{"compound": "Ga2PAs", "space_group": "P3m1", "system": "+0.8% biaxial strain in the (0001) plane", "method": "GFN1-xTB (tight binding)", "remark": "without LO-TO splitting", "maximum zone-center phonon frequency (no LO-TO splitting) [1/cm]": 299}
{"compound": "GaSe", "system": "sheet, +0.5% uniaxial strain along a shortest lattice vector", "method": "PBEsol", "conduction band minimum below the vacuum level [eV]": 3.82}
{"compound": "Co4GeSi3", "space_group": "#4", "system": "+1% [001] uniaxial strain", "method": "PBEsol", "calculated VBM–CBM gap [eV]": 0.00}
{"compound": "TaLaO4", "space_group": "#36", "system": "+3.6% [100]/[010] shear strain", "method": "r2SCAN+rVV10", "remark": "doubtful", "electron effective mass [m₀]": 1.18}
{"compound": "Ba3MgNb2O9", "space_group": "P-3m1", "system": "at 2.5 GPa", "method": "HSE06@PBE", "calculated VBM–CBM gap [eV]": 4.71}
{"compound": "LiBaH3", "space_group": "Pm-3m", "method": "LDA", "mean atomic volume [Å³ per atom]": 11.9}
{"compound": "Zn3SeTe2", "space_group": "P3m1", "method": "MS2", "calculated direct band gap [eV]": 0.954}
{"compound": "MgZn7S8", "space_group": "P3m1", "system": "+2% biaxial strain in the (0001) plane", "method": "HSE06@PBE", "calculated direct band gap [eV]": 3.139}
{"compound": "SnHfS2Se2", "space_group": "#156", "system": "-2.25% [11-20] uniaxial strain", "method": "r2SCAN+D3(BJ)", "mean atomic volume [Å³ per atom]": 24.1}
{"compound": "AlRe2", "space_group": "#139", "method": "MS2", "calculated VBM–CBM gap [eV]": 0.00}
{"compound": "SnMo6S8 Chevrel phase", "system": "-0.8% [0001] uniaxial strain", "method": "GFN1-xTB (tight binding)", "D(E) averaged from about 0.4 eV below to about 0.4 eV above EF [states/eV per atom]": 0.603, "energy relative to the unstrained structure [meV per atom]": 0.695, "uniaxial stress (tension positive) [GPa]": -1.417}
{"compound": "WSnO5", "space_group": "#31", "system": "-1.5% [100] uniaxial strain", "method": "PBE", "directional harmonic mean hole mass ⟨1/mh*⟩⁻¹ [m₀]": 2.438, "energy relative to the unstrained structure [meV per atom]": 2.444, "uniaxial stress (tension positive) [GPa]": -3.452}
{"compound": "Sn2SSe3", "space_group": "#187", "method": "PBE", "remark": "doubtful", "D(E) averaged from about 0.4 eV below to about 0.4 eV above EF [states/eV per atom]": 0.386}
{"compound": "Cs2SeBr6", "space_group": "#225", "method": "r2SCAN", "calculated VBM–CBM gap [eV]": 2.05}
{"compound": "Cu2CaO2", "space_group": "#141", "system": "biaxially strained by +1% in the (001) plane", "method": "PBE", "remark": "doubtful", "⟨σ∥⟩ (tension positive) [GPa]": 0.763}
{"compound": "spinel Hf3N4", "method": "GLLB-SC", "calculated VBM–CBM gap [eV]": 2.44, "experiment": "Hf3N4 (I-43d): band gap = 2.05 eV (soft X-ray absorption and emission spectroscopy)"}
{"compound": "Na5PH2", "space_group": "P4/mmm", "method": "PBE", "calculated VBM–CBM gap [eV]": 0.50}
{"compound": "Al4Cu3Ti7", "space_group": "#99", "method": "PBE", "magnetization M [μ_B/atom]": 0.02}
{"compound": "In5P4As", "space_group": "#160", "method": "LAK", "mean atomic volume [Å³ per atom]": 27.3}
{"compound": "Zr4AgCu", "space_group": "C2/m", "system": "+2.25% biaxial strain in the (010) plane, other dimensions held", "method": "PBEsol", "D(E) averaged from about 0.2 eV below to about 0.2 eV above EF [states/eV per atom]": 0.701, "energy relative to the unstrained structure [meV per atom]": 15.09, "⟨σ∥⟩ (tension positive) [GPa]": 5.319}
{"compound": "BaSrHfSnO6", "space_group": "P42/mmc", "system": "-4.5% biaxial strain in the (001) plane, other dimensions held", "method": "PBEsol", "electron effective mass [m₀]": 0.43}
{"compound": "CrInO3", "space_group": "#33", "system": "spins antiparallel between neighbouring (010) planes", "method": "PBE", "mean atomic volume [Å³ per atom]": 10.8}
{"compound": "B2 CsI", "system": "4 GPa", "method": "PBE0@PBE", "calculated VBM–CBM gap [eV]": 5.54, "experiment": "CsI (CsCl type, Pm-3m) at ambient pressure: band gap = 6.1 eV (mostly low-temperature values)"}
{"compound": "Y4PSe3", "space_group": "#221", "system": "constrained to the Y4PS3 lattice", "method": "PBEsol", "polycrystalline shear modulus in the Voigt-Reuss-Hill approximation [GPa]": 59.96, "Hill Young's modulus EH [GPa]": 156.7, "C11 [GPa]": 336.9, "C12 [GPa]": 34.17, "C44 [GPa]": 28.54}